According to HSE12, orthorhombic GaS (Pnnm) (relaxed from the Pnnm structure) has a calculated E_gap of 3.30 eV. As measured, GaS (P63/mmc) has a band gap of 2.5 eV.

At the HSE06 level, monoclinic CsK2Cu3C6 (C2/m) shows a calculated E_gap of 3.11 eV.

At the HSE06 level, Fe7Al (I4/mmm) (+2.4% biaxial strain in the (001) plane) shows a calculated E_gap of 0.00 eV.

At the r²SCAN+rVV10 level, trigonal TiV2SSe5 (P3m1) shows a calculated E_gap of 0.00 eV.

At the DD-r²SCANH level, cubic perovskite AgTaO3 shows a calculated E_gap of 3.65 eV.

At the HSE06+D3 level, monoclinic C6H4Br2S (P21/c) (at 1 gigapascals) shows a calculated E_gap of 3.51 eV.

At the PBEsol level, Ti4RuAlC2 (P-6m2) (on the lattice of Zr4RuAlC2) shows a calculated E_gap of 0.00 eV.

At the HSE06 level, monoclinic Co3CuSe4S4 (C2/m) (+3% shear deformation between [010] and [100]) shows a calculated E_gap of 0.00 eV.

According to HSEsol, tetragonal Pt2CoNiGe2 (P-4m2) has a calculated E_gap of 0.00 eV.

At the LDA level, KPtAu3C6N6 (P312) (remark: doubtful: a missing or small moment may come from starting with too little spin, or none) shows a calculated E_gap of 0.00 eV.

At the GW (G0W0 from PBE) level, tetragonal PtS (P42/mmc) (+1.5% isotropic strain within the (001) plane) shows a calculated E_gap of 1.18 eV. Experiment gives PtS (tetragonal, B17, P42/mmc) a band gap of 0.64 eV (polycrystal, thermal gap, p-type).

At the HSE06 level, tetragonal Ga4Si2TeSe (I-4) shows a calculated E_gap of 1.29 eV.

According to rVV10, Al4Te2SeS (R3m) has a calculated E_gap of 0.94 eV.

At the TPSS level, tetragonal Ti4Fe5Ga (P4/mmm) shows a calculated E_gap of 0.00 eV.

At the HSE06 level, rhombohedral FrRb2Ag3Sb2 (R-3m) shows a calculated E_gap of 1.76 eV.

At the PBEsol level, trigonal TiWAl10 (P312) (+1% isotropic strain within the (0001) plane) shows a calculated E_gap of 0.00 eV.

According to PBEsol, monoclinic TiWPd2Si2 (P21/m) (cell parameters taken from TiWNi2Si2) has a calculated E_gap of 0.00 eV.

At the r²SCAN level, rhombohedral InB4P4Sb (R3m) shows a calculated E_gap of 0.00 eV.

According to PBEsol, monoclinic CdAl2O4 (P21/m) has a calculated E_gap of 2.53 eV.

According to r²SCAN, trigonal PbMnWO6 (P312) has a calculated E_gap of 1.31 eV.

At the HSE06 level, monoclinic SnSi7C2 (Cm) (under biaxial strain of +1.6% in the (001) plane, other dimensions fixed) (remark: doubtful) shows a calculated E_gap of 0.38 eV.

According to evGW0@PBEsol, Au2SiO3 (P21/m) has a calculated E_gap of 2.54 eV.

According to HSE06, orthorhombic Fe5SbAs3 (Imm2) (+2.25% shear deformation between [001] and [100]) has a calculated E_gap of 0.00 eV.

At the GW (G0W0 from HSE06) level, trigonal Cd3PbSeTe3 (P3m1) (cell parameters taken from Cd3HgSeTe3) shows a calculated E_gap of 1.47 eV.

According to r²SCAN, Be2SnPbAs4 (I-4) (at 4 GPa) (remark: doubtful: the gap is so narrow that the bands may be crossed or inverted) has a calculated E_gap of 0.13 eV.

At the r²SCAN level, orthorhombic SrLaCuS3 (Cmcm) shows a calculated E_gap of 1.71 eV. Experiment gives SrLaCuS3 (alloy, Pnma) a band gap of 1.86 eV (diffuse reflectance).

At the DD-RSH-CAM level, monoclinic H8NC3Cl (P21/c) (under uniaxial strain of +2.4% in the [010] direction) shows a calculated E_gap of 9.33 eV.

According to r²SCAN, Ti5V (Amm2) has a calculated E_gap of 0.00 eV.

According to PBEsol, tetragonal SrAg2Te2 (I4/mmm) has a calculated E_gap of 0.43 eV.

According to HISS+SOC, tetragonal WCo2Zn (P4/mmm) has a calculated E_gap of 0.00 eV.

According to GW (G0W0 from r²SCAN), rhombohedral Ga3Al4P6As (R3m) (+1.2% isotropic strain within the (0001) plane) has a calculated E_gap of 1.95 eV.

According to r²SCAN, Co7Ge (Fm-3m) has a calculated E_gap of 0.00 eV.